Within DFT-LDA, RbI (space group R3m) is found to have an electron band mass of 0.33 m0. Measurements on RbI (Fm-3m) find an electron mass of 0.72 m_e (polaron mass, low temperature, cyclotron resonance).

Within PET-OMat-S+D3(BJ) (machine-learned potential), HgO (space group P3221) is found to have an atomic volume of 16.8 Å³/atom. As measured, HgO (Imm2) has a volume of 16.13 Å³/atom (diffraction).

Within BLYP, gamma-manganese monosulfide (parallel spins) is found to have a largest single-site spin moment (m_max) of 4.654 μB. Experiment gives MnS (wurtzite, P63mc) an ordered moment of 5 μB (for Mn).

NpAl3 (space group Pm-3m) (+1.5% strain applied along the [110] axis) was studied in SevenNet-0 (machine-learned potential) (remark: not the ground state), where its energy relative to the unstrained structure equals 0.821 meV per atom and its applied uniaxial stress (σ > 0 for tension) equals 0.883 GPa.

zirconium(IV) molybdate (ZrMo2O8) (space group C2/m) was studied in r²SCAN (remark: doubtful: it includes the strain energy of another functional's geometry), where its formation energy per atom equals -2.58 eV/atom.

Within OFR2, Ni5Au2Sb (space group I4/mmm) (remark: doubtful: it includes the strain energy of another functional's geometry) is found to have a formation energy per atom of -0.02 eV/atom.

CoPtNi2Si4 (space group I4mm) (lattice fixed to that of CoPtNi2Al4) was studied in optB88-vdW, where its density of states within about 0.2 eV of the Fermi energy equals 0.426 states/eV per atom.

AlInTa2O8 (space group Cm) was studied in HSE, where its formation energy per atom equals -2.72 eV/atom.

Within r²SCAN+SOC, BaCaTaNbO6 (space group F-43m) (+1% uniaxial strain along [001]) is found to have an atomic volume of 13.4 Å³/atom.

Within GGA-PBEsol, Mn3FeV2Al2 (space group Fmmm) (remark: doubtful) is found to have an atomic volume of 11.7 Å³/atom.

Ni12AlAgCu2 (space group P-1) (under biaxial strain of +1.5% in the (010) plane) was studied in HSE, where its magnetic moment equals 0.64 μ_B/atom.

Sc4Li4Te7Se (space group R3m) was studied in evGW0@PBEsol, where its calculated minimum direct band gap equals 1.799 eV.

Within DFT-LDA, Cu2ZnO3 (space group P-3m1) is found to have a density of states within about 0.2 eV of the Fermi energy of 0.673 states/eV per atom.

Within rev-vdW-DF2, Hf2NbS3Te3 (space group P3m1) ((0001) biaxial strain, ε∥ = -3%, ε⊥ = 0) (remark: doubtful) is found to have an energy relative to the unstrained structure of 18.77 meV per atom.

Ti6TaAl5 (space group P2/m) was studied in WC (remark: doubtful: it includes the strain energy of another functional's geometry), where its formation energy per atom equals -0.35 eV/atom.

Pd3In (space group Pm-3m) (+1.6% strain applied along the [111] axis) was studied in vdW-DF3-opt1, where its calculated bandgap equals 0.00 eV.

Within GGA-PBEsol, CdMg3Se2Te2 (space group R3m) is found to have an electron band mass of 0.14 m0.

Hf2CrRh (space group P4/mmm) was studied in DFT-LDA (remark: doubtful: it includes the strain energy of another functional's geometry), where its formation energy per atom equals -0.43 eV/atom.

Within rVV10, C4H15B11Br6Pb (space group P-1) (remark: doubtful) is found to have a harmonic average of the effective mass of holes over crystal directions of 4.080 m0.

Sr2CuPBi (space group P21/m) was studied in MACE-MPA-0 (machine-learned potential), where its VRH shear modulus G equals 14.13 GPa, its Young's modulus E in the Hill approximation equals 36.06 GPa, its Poisson's ratio (Voigt–Reuss–Hill average) equals 0.276, its longitudinal sound speed in the polycrystalline material equals 2.967 km s⁻¹, its shear sound speed (polycrystalline) equals 1.650 km s⁻¹ and its elastic Debye temperature θD equals 174.8 K.

CuAgGaBO4 (space group I-4) was studied in GGA-PBEsol, where its formation energy per atom equals -1.39 eV/atom.

HgCd4SSe4 (space group R3m) was studied in PET-MAD-S 1.6 (machine-learned potential), where its VRH shear modulus G equals 14.93 GPa, its Young's modulus E in the Hill approximation equals 40.75 GPa, its c11 equals 74.86 GPa, its c12 equals 39.73 GPa, its c13 equals 35.36 GPa and its c33 equals 79.48 GPa.

Within evGW0@r²SCAN, Rb2CdGeSe4 (space group I-4) is found to have a calculated bandgap of 3.20 eV.

Within AM05, TiRh7 (space group Fm-3m) (remark: doubtful: the k-mesh, or the interpolation on it, may be too coarse) is found to have a density of states within about 0.2 eV of the Fermi energy of 0.846 states/eV per atom.